Computed values

According to DFT-LDA, LuAl2Ga2N5 (R3m) has a mean atomic volume of 12 Å^3/atom.
According to MACE-MPA-0 (machine-learned potential), MoN₄Ti₂V (P3m1, No. 156) has a mean atomic volume of 10 Å^3/atom.
Measurements on unstrained N2OSi2 (Cmc21) find a volume of 11.82 Å³/atom (diffraction). At the OFR2 level, sinoite (N₂OSi₂) (-1.6% biaxial strain in the (100) plane) shows a mean atomic volume of 12 Å^3/atom.
According to DFT-LDA, MgZn3S3Te (P3m1) has a mean atomic volume of 22 Å^3/atom.
At the LDA+U level, Cd₂S₃Zn (P3̄m1, No. 164) shows a mean atomic volume of 18 Å^3/atom.
According to r²SCAN, PbZn3Se4 (P-43m) has a mean atomic volume of 27 Å^3/atom.
In the lab, unstrained IrSiTa (Pnma) shows a volume of 14.64 Å³/atom (diffraction). According to GGA-PBEsol, IrSiTa (F4̄3m, No. 216) (-1.5% biaxial strain in the (001) plane) has a mean atomic volume of 17 Å^3/atom.
According to GGA-PBEsol, GaAlNAs (R3m) has a mean atomic volume of 16 Å^3/atom.
According to HSE, Y2NiZnSi2 (Pmm2) (at 2.5 GPa) has a mean atomic volume of 19 Å^3/atom.
As measured, CO2 (Pa-3) at ambient pressure has a volume of 14.82 Å³/atom (150 K, diffraction). According to r2SCAN+rVV10, CO₂ (R3̄c, No. 167) (at 1 GPa) has a mean atomic volume of 13 Å^3/atom.
At the rVV10 level, S₆TaZr₂ (P3̄m1, No. 164) shows a mean atomic volume of 22 Å^3/atom.
At the HSE level, Al₄AuMg (C2/m, No. 12) shows a mean atomic volume of 17 Å^3/atom.
According to GGA-PBEsol, Cu₃Pt (Pm3̄m, No. 221) (+3% uniaxial strain along [110]) has a mean atomic volume of 12 Å^3/atom.
According to GGA-PBEsol, CsCl3 (R-3m) has a mean atomic volume of 31 Å^3/atom.
At the GGA-PBEsol level, SeSr₂Te (R3̄m, No. 166) shows a mean atomic volume of 33 Å^3/atom.
At the MS1 level, BaBiO₆V (P312, No. 149) shows a mean atomic volume of 16 Å^3/atom.
At the PET-OMat-S (machine-learned potential) level, Co₄MgSe₃Te₂ (P1, No. 1) shows a mean atomic volume of 20 Å^3/atom.
At the optB88-vdW level, MgPb₂Se₄Sn (C2/m, No. 12) (at 3 GPa) shows a mean atomic volume of 26 Å^3/atom.
At the HISS level, BaF₆Th (Fm3̄m, No. 225) shows a mean atomic volume of 28 Å^3/atom.
At the optB88-vdW level, Ge₂HfO₈Zr (I4̄, No. 82) shows a mean atomic volume of 11 Å^3/atom.
According to PET-OMat-S (machine-learned potential), chalcopyrite P₂SiZn (I4̄2d, No. 122) (+1.6% uniaxial strain along [100]) has a mean atomic volume of 19 Å^3/atom.
According to MACE-MPA-0 (machine-learned potential), K₂O₆RuZr (Fm3̄m, No. 225) has a mean atomic volume of 13 Å^3/atom.
At the PET-OMat-S (machine-learned potential) level, AsIn₄N₃ (P3m1, No. 156) (-2.4% uniaxial strain along [0001]) shows a mean atomic volume of 19 Å^3/atom.
At the PET-MAD-S 1.6 (machine-learned potential) level, LiLuTe2 (R-3m) shows a mean atomic volume of 27 Å^3/atom.